First-principles data

trigonal Zn6S5Se (space group P3m1), under biaxial strain of -2% in the (0001) plane
functional: GLLB-SC
electron effective mass: 0.20 m_e

hexagonal Ca3SeTe2 (space group P-6m2)
functional: rev-vdW-DF2
bulk modulus: 43 GPa

Zr3Cl4F2, nanosheet, uniaxially strained in-plane by +1.5%, normal to a shortest lattice vector
functional: AM05
ionization potential: 3.98 eV

tetragonal SnCSi6 (space group P-42m), under biaxial strain of -0.5% in the (001) plane
functional: PBE
volume: 18.9 Å³/atom

hexagonal Hf3Co3Ge2Si (space group P-62m)
functional: PET-OMat-S (machine-learned potential)
remark: without LO-TO splitting
highest zone-center phonon: 330 cm-1

rhombohedral Tl4C3 (space group R-3m)
functional: PET-OMat-S (machine-learned potential)
volume: 19.9 Å³/atom

orthorhombic PbHgSeTe (space group Pmm2)
functional: PET-OMat-S (machine-learned potential)
volume: 38.9 Å³/atom

orthorhombic lead metastannate (space group Amm2)
functional: SevenNet-l3i5 (machine-learned potential)
volume: 14.4 Å³/atom
observed: PbSnO3 (Fd-3m): volume 15.39 Å³/atom (diffraction)

SnGeSe4 (space group P-3m1), -1.2% uniaxial strain along [0001]
functional: r2SCAN+D3(BJ)
mean transverse strain: 0.114 %

orthorhombic ordered Ba0.5Sr0.5ZrO3 (space group Amm2), uniaxial [001] strain of +1%, laterally clamped
functional: LDA
computed smallest direct gap: 3.400 eV

monoclinic TiNiGe2Si2 (space group C2), at a pressure of 20 GPa
functional: LDA
density of states within about 0.2 eV of the Fermi level: 0.514 states/eV per atom

trigonal ordered Hf0.5Ti1.5NbN3 (space group P3m1)
functional: PBE
density of states within about 0.4 eV of the Fermi level: 0.417 states/eV per atom

Na3As-type sodium antimonide, uniaxially strained by +3% along [1-100]
functional: PET-OMat-S (machine-learned potential)
lowest optical phonon at the zone centre (negative if imaginary): 38.55 cm⁻¹

cubic barium calcium tungstate (space group Fm-3m), at the lattice parameters of Sr2CaWO6
functional: PBEsol
mean distance to the nearest neighbour: 2.144 Å
mean distance from the Ba site to its 12 nearest neighbours: 2.920 Å

orthorhombic VSi (space group Cmmm)
functional: r2SCAN
volume: 12.7 Å³/atom

tetragonal CeAuSb2 (space group P4/nmm)
functional: SCAN
remark: doubtful: it includes the strain energy of another functional's geometry
formation energy: -0.79 eV/atom